DFT results

HSEsol gives AlNbN2 (No. 194) an average volume per atom of 9.2 Å³/atom. r²SCAN+rVV10 gives AgBe2AlO4 (P-3m1) an average volume per atom of 8.8 Å³/atom. r²SCAN gives VO(AsO4) (vanadyl arsenate) (No. 62) an average volume per atom of 12.9 Å³/atom. In experiments on VO(AsO4) (P21/c), the volume is 11.92 Å³/atom (298 K, diffraction). r²SCAN+rVV10 predicts that Rb2CaH2F2 (No. 139) has an average volume per atom of 20.3 Å³/atom.